Simulation summary

DFT-PBE predicts that tetragonal Rh8 Y1 (I4/mmm, tetragonal) has a cell volume per atom of 15 A^3/atom.

DFT (r2SCAN) gives monoclinic Mg2 N3 Sb1 (Cm, monoclinic) a cell volume per atom of 14 A^3/atom.

DFT (r2SCAN) gives monoclinic Cr2 F5 (C2/c, monoclinic) a cell volume per atom of 12 A^3/atom. When it is measured, the volume is 12.85 Å³/atom (diffraction).

hybrid DFT (HSE06) predicts that Ba2CaF6 (Fm-3m) has a cell volume per atom of 17 A^3/atom.

DFT (r2SCAN) gives tetragonal Ni1 O2 Zn1 (P4/mmm, tetragonal) a cell volume per atom of 9 A^3/atom.

HSEsol predicts that orthorhombic Ba3 Cl4 Cs2 Ge1 (Immm, orthorhombic) has a cell volume per atom of 38 A^3/atom.

DFT (r2SCAN) gives Cs2TiI6 (Fm-3m) a cell volume per atom of 44 A^3/atom.

DFT (r2SCAN) predicts that Hg2FeF5 (I-4) has a cell volume per atom of 23 A^3/atom.